Benchmark for CeCdAsO (P4/nmm)

Volume. Calculations give 20.32 Å³/atom with r²SCAN. Measurements give 20.05 Å³/atom (diffraction).